DFT results

Formula, Space group, System, expt., Theory, Remark, Result
diamond-cubic Ge, Fd-3m, -, "shear modulus 54.8 GPa, Young's modulus 130 GPa, Poisson's ratio 0.207 (isotropic average of measured elastic constants), Knoop hardness 780 kgf/mm² (diamond, 300 K)", GFN1-xTB (tight binding), -, DOS within ~0.2 eV of EF 0.023 states/eV per atom; Voigt–Reuss–Hill shear modulus 33.22 GPa; E_VRH 85.94 GPa; energy with respect to the hexagonal diamond structure -7.99 meV/atom; ν (Hill average) 0.294; HV (empirical estimate) 5.016 GPa
Sc2InGaO6, #8, -, -, r²SCAN, doubtful, reciprocal of the direction-averaged inverse hole effective mass 1.475 m_e
Ga3AlP3As, #8, "+3% uniaxial strain along [010], other dimensions held", -, HSE06@PBE, -, theoretical smallest valence-to-conduction band gap at the same k-point 2.039 eV
Bi2Sb2Se3STe2, #6, +1.5% shear strain between [100] and [010], -, LDA, -, energy difference ΔE with respect to the unstrained lattice 0.608 meV/atom; σ_shear 0.468 GPa
GaSb3As4, #160, -, -, PET-OMat-S (machine-learned potential), without LO-TO splitting, highest Γ-point phonon frequency 266 cm-1
TiTaSi2, #47, on the lattice of TiVSi2, -, PET-MAD-S 1.6 (machine-learned potential), -, frequency of the lowest Γ-point optical mode (negative values denote imaginary frequencies) 107.4 cm-1
Rh2Ni3Al10, #123, +3% biaxial strain in the (001) plane, -, PBEsol, -, DOS within ~0.4 eV of EF 0.406 states/eV per atom; energy difference ΔE with respect to the unstrained lattice 19.48 meV/atom; ⟨σ∥⟩ (tension positive) 6.523 GPa
MgSn5O6, #99, "+3% biaxial strain in the (001) plane, other dimensions held", -, rev-vdW-DF2, -, energy difference ΔE with respect to the unstrained lattice 15.71 meV/atom; ⟨σ∥⟩ (tension positive) 4.644 GPa
Pb2TiZrO6, #99, -, -, vdW-DF-C09, -, average volume per atom 13.4 Å^3/atom
KLaTi2O6, Fm-3m, -, -, MACE-MPA-0 (machine-learned potential), -, average volume per atom 12.1 Å^3/atom
silver(I) carbonate (Ag2CO3), #2, -, -, PBE, -, reciprocal of the direction-averaged inverse hole effective mass 1.775 m_e
Sn2CdZnO4, #123, -, -, AM05, -, DOS within ~0.2 eV of EF 0.168 states/eV per atom